DFT results

Ga1 In1 N8 Sc6 (C2) was studied in PBEsol, where its calculated energy band gap equals 0.8 eV.

Mn1 Pd6 Zr1 (P4/mmm) (same cell size and shape as TaMnPd6) was studied in HSE06, where its calculated energy band gap equals 0.0 eV.

Within r2SCAN, Bi4 Hf1 Pt4 Zr2 (I-42m) ([100]–[001] shear strain: +3.38%) is found to have a calculated energy band gap of 0.3 eV.

Within PBEsol, As3 Ir4 Lu2 Mn1 (P-4m2) (same cell size and shape as La2MnIr4As3) is found to have a calculated energy band gap of 0.0 eV.

Co1 Y1 (Cmcm) was studied in WC, where its calculated energy band gap equals 0.0 eV.

Nb2 O6 W1 (C2) (same cell size and shape as WTi2O6) was studied in PBEsol+DMFT, where its calculated energy band gap equals 0.0 eV.

SnReF6 (R-3) (on the lattice of PbReF6) was studied in HSE06, where its calculated energy band gap equals 3.6 eV.

Within r2SCAN, Ni2V2Si3Ge (P4mm) is found to have a calculated energy band gap of 0.0 eV.

C11H17NO3 (P1) was studied in LDA, where its calculated energy band gap equals 4.2 eV.

Within r²SCAN+rVV10, Nb1 S2 Se2 Sn1 (P-3m1) is found to have a calculated energy band gap of 0.0 eV.

O6 Sc1 Sr2 Ta1 (P4/mmm) was studied in PBEsol0, where its calculated energy band gap equals 3.3 eV.

In experiments on unstrained TaSiGe (phase not stated), the band gap is 0 eV (metallic, no gap). TaSiGe (P3112) (-0.8% uniaxial strain along [0001]) was studied in HSE06, where its calculated energy band gap equals 0.0 eV.

Within HSE06, Al3 Ga1 Mn3 O12 Y1 (R-3) (up-up-down spin configuration) is found to have a calculated energy band gap of 4.5 eV.

F2 Xe1 (I4/mmm) (+1.5% [001] uniaxial strain, lateral dimensions fixed) was studied in LDA, where its calculated energy band gap equals 2.2 eV.

CaRuPb2O6 (R-3) (R-3 order with 57% unlike pairs) was studied in HISS (remark: doubtful: the run may have ended in a false, metastable or unconverged electronic or spin state), where its calculated energy band gap equals 0.0 eV.

Within HSE06, Cu1 Mo1 Ti2 (Fm-3m) is found to have a calculated energy band gap of 0.0 eV.

MnS (P42/mnm) was studied in HSE06 (remark: not the ground state; doubtful), where its calculated energy band gap equals 1.8 eV.

Within optB86b-vdW, Mn1 Pt1 S1 Se3 (Pm) (120° spiral magnetic order) is found to have a calculated energy band gap of 0.0 eV.

LuScRh2Te2 (P-4m2) was studied in r2SCAN, where its calculated energy band gap equals 0.3 eV.

Ge4 Pd2 Pt1 (R-3m) was studied in HISS, where its calculated energy band gap equals 0.0 eV.

Within HSE06, Mo3 S6 Se2 W1 (Imm2) ([001]–[100] shear strain: +3.6%) is found to have a calculated energy band gap of 1.2 eV.

Within TASK, I5 Li1 Na4 (R-3m) is found to have a calculated energy band gap of 6.7 eV.

Within rev-vdW-DF2, SnAs4Se7 (P-3m1) (remark: doubtful: the gap is so narrow that the bands may be crossed or inverted) is found to have a calculated energy band gap of 0.1 eV.

Experiment gives CaMoO4 (I41/a) at ambient pressure a band gap of 4.76 eV (single crystal, optical absorption edge). scheelite-type CaMoO4 (I41/a) (under 2 GPa) was studied in PBEsol, where its calculated energy band gap equals 3.3 eV.